Calculated properties

[r2SCAN] trigonal FeNi8 in No. 162: K_0 = 216 GPa
[HSE06] MgZn3S4 in P-43m: magnetic moment per atom = 0.0 Bohr magnetons per atom
[the RPA on formation and cohesion (on r2SCAN's orbitals)] cubic Rb2SnCl6 in No. 225 (remark: from white Sn): ACFDT-RPA formation energy = -1.75 eV per atom [observed: formation enthalpy -1529 kJ/mol (powder, 298 K, solution calorimetry)]
[PBEsol+DMFT at 600 K with a fixed double counting] cubic Ag3MoTe4 in No. 215, double counting: fixed, kelvin: 600: smaller of the magnetic-ion shares of the valence and conduction band edge states in DMFT, taken as 0 when no gap exists or a wide band sets it = 0.00 %
[r2SCAN] Rh2InSi in Pmmn, (001) surface: specific surface energy = 1.3 J/m^2
[r2SCAN+U] monoclinic V5O12 in No. 14 (remark: the magnetic order is undecided): maximum local moment m_max = 0.69 Bohr magnetons, net magnetization = 0.05 T, energy of the lowest non-ferromagnetic order relative to the ferromagnetic state = 0.0 meV per magnetic atom
[r2SCAN+U] monoclinic Pb2V3O9 in No. 9: volume per atom = 14 Å3/atom [observed: Pb2V3O9 (P1): volume 13.55 Å³/atom (293 K, diffraction)]
[r2SCAN] orthorhombic Y3Si(1 2 1) slab in No. 62: specific surface energy = 1.2 J/m^2